Simulation summary

According to rVV10, Pt3SeS3Te2 (space group P3m1) (-1.2% biaxial strain in the (0001) plane) has a volume per atom of 22 Å^3/atom.
According to CHGNet 0.3.0 (machine-learned potential), ZnPd2Cu (space group Fm-3m) (+1.6% biaxial strain in the (110) plane) has a volume per atom of 14 Å^3/atom.
According to SOGGA, CuAu-type copper indium sulfide has a volume per atom of 21 Å^3/atom. Measurements on CuInS2 (I-42d) find a volume of 21.20 Å³/atom (diffraction).
According to r²SCAN+rVV10, germanium disulfide (GeS2) (space group Ibam) has a volume per atom of 26 Å^3/atom. As measured, GeS2 (I-42d) has a volume of 22.88 Å³/atom (diffraction).
At the GGA-PBEsol level, GeSSe (space group Cc) shows a volume per atom of 25 Å^3/atom.
At the LDA level, TlTeH (space group P-1) (-0.8% biaxial strain in the (100) plane) shows a volume per atom of 26 Å^3/atom.
According to LDA, CuLiBa2 (space group P4/mmm) has a volume per atom of 32 Å^3/atom.
At the HISS level, Zn3Sc2Ge (space group R-3m) shows a volume per atom of 17 Å^3/atom.
At the vdW-DF-cx level, PdLaSi (space group P-6m2) (+1.2% uniaxial strain along [1-100]) (remark: doubtful: it relaxed to a cell whose proportions differ from the given one's by over 8%) shows a volume per atom of 22 Å^3/atom.
According to LDA, Sr3SSe2 (space group P-3m1) has a volume per atom of 28 Å^3/atom.
At the r²SCAN+D3(BJ) level, GaSbSe (space group Pm) shows a volume per atom of 29 Å^3/atom.
According to r²SCAN+SOC, LuNa3Cl6 (space group R3) has a volume per atom of 25 Å^3/atom.
According to HSE06, Ta2CrIr (space group P4/mmm) has a volume per atom of 15 Å^3/atom.
At the GGA-PBEsol level, InTl2KBr4 (space group P2/m) (-0.8% biaxial strain in the (100) plane) shows a volume per atom of 35 Å^3/atom.
According to BEEF-vdW, ScGa2 (space group Cmcm) has a volume per atom of 19 Å^3/atom. When ScGa2 (Imma) is measured, the volume is 18.06 Å³/atom (diffraction).
At the MACE-MPA-0+D3(BJ) (machine-learned potential) level, Nb3AgO8 (space group C2/c) shows a volume per atom of 13 Å^3/atom. When Nb3AgO8 (Ibam) is measured, the volume is 11.16 Å³/atom (diffraction).